Simulation summary

compound & space group & method & atomic volume [Å3/atom] & measured \\
\hline
YTe$_{3}$ & Cmcm, #63 & PBE+D3 & 29 & - \\
full-Heusler Ru$_{2}$TiSi & - & revPBE+D3 & 13 & - \\
Sr2CaWO6 & P21/c & r2SCAN & 14 & volume 13.84 Å³/atom (293 K, diffraction) \\
Ca$_{3}$Ga$_{3}$TaSi$_{2}$O$_{14}$ & P321, #150 & B3LYP & 13 & volume 12.35 Å³/atom (diffraction) \\
alpha-PdSn$_{2}$ & - & vdW-DF-cx & 22 & volume 21.37 Å³/atom (diffraction) \\
SrGa$_{2}$S$_{4}$ & Fddd, #70 & r²SCAN+D3 & 23 & - \\
La$_{3}$CuGeSe$_{7}$ & P6$_{3}$, #173 & LAK & 27 & volume 25.46 Å³/atom (diffraction) \\
AuIn$_{2}$ & Fm$\bar{3}$m, #225 & PBE+D3 & 24 & volume 22.91 Å³/atom (diffraction) \\
rock salt LiBr & - & revPBE+D3 & 19 & volume 20.81 Å³/atom (diffraction) \\
Ba$_{2}$GaSe$_{4}$ & P2$_{1}$/c, #14 & r²SCAN+D3 & 30 & - \\
L21 Ni$_{2}$HfAl & - & BLYP & 15 & - \\
defect chalcopyrite HgGa$_{2}$S$_{4}$ & I$\bar{4}$, #82 & BLYP & 25 & volume 22.21 Å³/atom (diffraction) \\